{"compound": "LaPd2Al2", "space_group": "P4/nmm, #129", "system": "(001)-plane biaxial strain: +1.5%, cell clamped out of plane", "method": "PBEsol", "average nearest-neighbor distance [Å]": 2.686, "shortest Al–neighbor distance in the first coordination shell [Å]": 2.509, "longest Al–X distance (X = first-shell neighbor) [Å]": 2.565}
{"compound": "Sr4GeSeI2", "space_group": "P2/m, #10", "method": "PET-OMAD-S (machine-learned potential)", "cell volume per atom [Å³/atom]": 35.1}
{"compound": "Mg3HgS3Se", "space_group": "Amm2, #38", "method": "PBEsol", "transverse acoustic velocity v_T in polycrystalline form [km s⁻¹]": 2.064, "Debye temperature (elastic) [K]": 239.6}
{"compound": "C2H3P", "space_group": "Cmc2_1, #36", "system": "at 4.5 GPa", "method": "DD-r²SCANH", "calculated minimum direct band gap [eV]": 4.554}
{"compound": "Sn4S2OSe3Te2", "space_group": "Pm, #6", "system": "(001)-plane biaxial strain: +0.8%", "method": "r²SCAN+rVV10", "longest S–X distance (X = first-shell neighbor) [Å]": 2.639, "perpendicular strain ε_⊥ along the (001) normal [%]": -0.694}
{"compound": "rhombohedral graphite (carbon)", "space_group": "R-3m, #166", "system": "-1.5% [11-20] uniaxial strain", "method": "GFN1-xTB (tight binding)", "cell volume per atom [Å³/atom]": 8.5, "expt.": "unstrained C (R-3m): volume = 8.74 Å³/atom (diffraction)"}
{"compound": "Mn7Pb", "space_group": "Fm-3m, #225", "method": "PET-OMat-S (machine-learned potential)", "G_H [GPa]": 62.37, "VRH Young's modulus [GPa]": 164.1, "C11 [GPa]": 192.4, "C12 [GPa]": 126.4, "C44 [GPa]": 95.33, "ν (Hill average)": 0.316}
{"compound": "In2Ga2GeO8", "space_group": "C2/m", "system": "-1% biaxial strain in the (001) plane", "method": "r2SCAN", "cell volume per atom [Å³/atom]": 12.4}
{"compound": "TiCoGe", "space_group": "Pnma, #62", "method": "PET-OMat-S (machine-learned potential)", "formation energy per atom [eV/atom]": -0.62}
{"compound": "V2PdCu", "space_group": "P4/mmm", "method": "MS1", "calculated band-gap energy [eV]": 0.00}
{"compound": "CaMgCo2Si2", "space_group": "P-3m1, #164", "method": "PET-OMat-S (machine-learned potential)", "lowest Γ-point phonon frequency excluding acoustic modes (imaginary reported as negative) [cm⁻¹]": 150.0}
{"compound": "ordered Sr0.75Ca0.25O3", "space_group": "C2, #5", "system": "+5.4% shear, axes [010] and [001]", "method": "r2SCAN", "conduction-band effective mass [mₑ]": 1.39}
{"compound": "Ge2SeTe", "system": "sheet, +3% uniaxial strain along a shortest lattice vector", "method": "MS0", "valence band maximum below the vacuum level [eV]": 4.38}
{"compound": "Mg3LiCu2", "space_group": "P4/mmm", "method": "r2SCAN", "remark": "doubtful", "c-axis length [Å]": 10.11}
{"compound": "InGaAlSe3", "space_group": "Cm, #8", "method": "PET-OMat-S+D3(BJ) (machine-learned potential)", "remark": "without LO-TO splitting", "top zone-centre optical mode [cm⁻¹]": 385}
{"compound": "BaAg2GeSe3S", "space_group": "Cm", "system": "+1.5% biaxial strain in the (010) plane", "method": "r2SCAN", "calculated band-gap energy [eV]": 0.55}
{"compound": "Pd2In3", "space_group": "P-3m1, #164", "system": "(0001)-plane biaxial strain: -1.2%", "method": "r2SCAN", "unit cell dimension a [Å]": 4.506, "c-axis length [Å]": 5.615, "density [g/cm^3]": 9.375, "average nearest-neighbor distance [Å]": 2.750, "shortest Pd–neighbor distance in the first coordination shell [Å]": 2.737, "longest Pd–X distance (X = first-shell neighbor) [Å]": 3.109, "expt.": "unstrained Pd2In3 (D5_13, P-3m1): a = 4.52, c = 5.49 Å"}
{"compound": "Sc4ZrAg", "space_group": "P4/mmm, #123", "method": "r²SCAN+SOC", "remark": "doubtful: it includes the strain energy of another functional's geometry", "formation energy per atom [eV/atom]": -0.06}
{"compound": "CdZnTiSe4", "space_group": "I-4", "method": "PBEsol", "directionally averaged hole effective mass (harmonic mean) [mₑ]": 0.698}
{"compound": "PbHg3SSe3", "space_group": "P3m1, #156", "method": "PET-OMAD-S (machine-learned potential)", "cell volume per atom [Å³/atom]": 30.0}
{"compound": "VMo8", "space_group": "I4/mmm, #139", "system": "(001)-plane biaxial strain: +0.8%", "method": "HSE06", "calculated band-gap energy [eV]": 0.00}
{"compound": "Ti5Al", "space_group": "Cmmm", "method": "rSCAN", "calculated band-gap energy [eV]": 0.00}
{"compound": "V2WO8", "space_group": "Cmm2, #35", "method": "LAK", "calculated band-gap energy [eV]": 1.35}
{"compound": "TiMnIr", "space_group": "Imma, #74", "system": "with the lattice vectors of ZrMnIr", "method": "r2SCAN", "calculated band-gap energy [eV]": 0.00}